C2H3CuN4S (P21/c): theory against experiment

### Volume
| source | value | notes |
|---|---|---|
| r²SCAN+rVV10 | 10.25 Å³/atom | calculated |
| experiment | 10.87 Å³/atom | 293 K, diffraction |